With PBEsol, we obtain for substitutional magnesium on the yttrium site (Mg(Y)) in yttrium hexaboride (Pm3̄m) (1 out of 8) a substitution energy of 2.87 eV.
In the lab, CdO (Fm-3m) shows a mean surface energy of 0.5 J/m² (rough surface enthalpy from heat of dissolution of powder, heat of solution calorimetry). Calculations on the (0001) face of cadmium oxide (P6₃/mmc) (4.7 Å thick) with PBEsol yield a surface energy of 0.56 J/m².
With HSE06+D3(BJ), we obtain for a neutral bismuth vacancy defect (Vac(Bi)) in Po₂Bi₂Se (R3̄m) (calculated in a cell of 35 atoms) a calculated widest gap near the Fermi level of 0.347 eV and a largest spin moment on one atom of 0.434 μB.
Experiment gives CuC2N3 (Cmcm) a = 3.563, b = 6.111, c = 15.259 Å (293 K, powder X-ray diffraction, on the paper's own axes). Calculations on copper(I) dicyanamide (Cmcm) with r2SCAN+D3(BJ) (remark: doubtful) yield a lattice constant a of 3.392 Å.
With r2SCAN, we obtain for substitutional aluminum on the iron site (Al(Fe)) (site 1 of 4) in Sc-Ti-Fe compound ScTi₃Fe₈ (R3m) (1 out of 24) (remark: doubtful) a lattice constant a of 4.879 Å, a lattice constant c of 23.92 Å, a mean distance from the doped site to its 6 nearest neighbours of 2.496 Å and a change in volume per atom of 0.634 %.
With r2SCAN-L, we obtain for a neutral silicon-on-rhodium antisite (Si(Rh)) in La₂RhSi₃ (lanthanum rhodium silicide) (P6/mmm) (24-atom supercell, elemental reference states) (remark: doubtful: it includes the strain energy of another functional's geometry) a defect formation energy of 1.56 eV.
With PBEsol, we obtain for a neutral aluminum-on-hafnium antisite (Al(Hf)) in Hf-Co-Al compound Hf₂CoAl₃ (P6₃/mmc) (calculated in a cell of 36 atoms) a mean outward shift of the defect site's first shell of neighbours of -0.014 Å and a largest shift of a host atom of 0.176 Å.
With HLE17, we obtain for the (001) surface of KTlCl4 (I41/a) (11.3 Å film) an ionization potential of 9.41 eV.
With PET-OMat-S (machine-learned potential), we obtain for a neutral selenium-on-tungsten antisite (Se(W)) (site 1 of 2) in Ta₂W₂S₃Se₅ (P3m1) (48-atom supercell, elemental reference states) (remark: doubtful: it includes the strain energy of another functional's geometry) a defect formation energy of 4.67 eV.
With MACE-MPA-0 (machine-learned potential), we obtain for substitutional antimony on the selenium site (Sb(Se)) in tricobalt tetraselenide (I4₁/amd) (1 out of 16) a substitution energy of 0.60 eV.
With PET-OMat-S (machine-learned potential), we obtain for half-Heusler ZrRuSb a volume of 21.2 Å³ per atom.
As measured, Sc2Te3 (hexagonal) has a density of 5.29 g/cm³ (298 K). Calculations on scandium(III) telluride (R3̄c) with HSE06 yield a lattice constant a of 7.266 Å, a lattice constant c of 19.90 Å, a density of 5.175 g/cm³, a mean distance to the nearest neighbour of 2.906 Å and a shortest distance between two atoms of 2.906 Å.
With rev-vdW-DF2, we obtain for LuCu2Si2 (I4/mmm) (remark: doubtful: it includes the strain energy of another functional's geometry) an energy of formation of -0.49 eV per atom.
With PBEsol+SOC, we obtain for FeAs₄ (iron arsenide) (C2/m) a calculated band gap of 0.00 eV.
With r2SCAN+rVV10, we obtain for CdPbS₂ (cadmium lead sulfide) (C2/m) a volume of 23.1 Å³ per atom.
With PET-OMat-S (machine-learned potential), we obtain for the (112̄0) face of La-Pt-Pd-In compound LaPtPdIn (R3m) (6.9 Å thick) a surface energy of 0.89 J/m².